formula & space group & system & theory & volume per atom [A^3/atom] & expt. \\
\hline
monoclinic Sb$_{4}$O$_{2}$S$_{2}$TeSe & Cm & under uniaxial strain of -2% in the [010] direction & r²SCAN+D3(BJ) & 24 & - \\
LiNbO3-type MgTiO$_{3}$ & R3c & +2% biaxial strain parallel to (10-10) & rigid-ion Morse (force field) & 11 & unstrained MgTiO3 (R-3): volume 10.25 Å³/atom (diffraction) \\
hexagonal Nb$_{2}$ZnC & P6$_{3}$/mmc & -1% biaxial strain parallel to (10-10) & PET-OMat-S (machine-learned potential) & 15 & - \\
orthorhombic Ag$_{2}$ScF$_{5}$ & Immm & at 1.5 GPa & PBEsol & 14 & - \\
cubic ordered CsSr$_{0.5}$Ca$_{0.5}$Cl$_{3}$ & Fm-3m & - & PBEsol & 33 & - \\
rhombohedral LaHBrI & R3m & - & vdW-DF-cx & 27 & - \\
TiSiC2 & P-4m2 & -1% uniaxial strain along [001] & MACE-MPA-0 (machine-learned potential) & 12 & - \\
tetragonal Y$_{3}$PdLi$_{2}$ & P4/mmm & - & MACE-MPA-0 (machine-learned potential) & 24 & - \\
rhombohedral Ba$_{2}$IrCu & R3m & - & SevenNet-0 (machine-learned potential) & 36 & - \\
orthorhombic PtSi & Pnma & - & mBEEF & 15 & volume 14.79 Å³/atom (diffraction) \\
LiNbO3-type ZnGeO$_{3}$ & - & - & PBE0 & 9 & - \\
orthorhombic Sc$_{4}$Sb$_{3}$Se & Cmmm & - & OFR2 & 24 & - \\
triclinic YSc$_{3}$S$_{8}$ & P1 & - & r2SCAN & 21 & - \\
rhombohedral ordered In$_{0.4}$Ga$_{0.6}$P$_{0.6}$Sb$_{0.4}$ & R3m & - & PBEsol & 25 & - \\
orthorhombic Ge$_{5}$Si$_{2}$C & Cmm2 & - & PBEsol & 19 & - \\
zincblende ZnS & F-43m & - & AFQMC & 20 & volume 19.09 Å³/atom (diffraction) \\